DFT results

When NaCl (Fm-3m) is measured, the volume is 22.42 Å³/atom (295 K, diffraction). With AM05, we obtain for NaCl (P42/mnm, tetragonal) a V/N of 32.2 Å³ per atom. With r2SCAN+D3(BJ), we obtain for RbHS (Cmcm, orthorhombic) (remark: without LO-TO splitting) a maximum zone-center phonon frequency (no LO-TO splitting) of 2636 1/cm. Calculations on CuGaSi2O6 (R32) with DFT-PBEsol yield a N(E) within ~0.2 eV of E_F of 0.252 states/eV per atom. Calculations on PtGdMgGe2 (I-4m2, tetragonal) with DFT-PBEsol yield a N(E) within ~0.2 eV of E_F of 0.275 states/eV per atom, a spin polarisation in the vicinity of the Fermi level of -25.55 % and a highest spin magnetic moment among all atomic sites of 6.986 Bohr magnetons.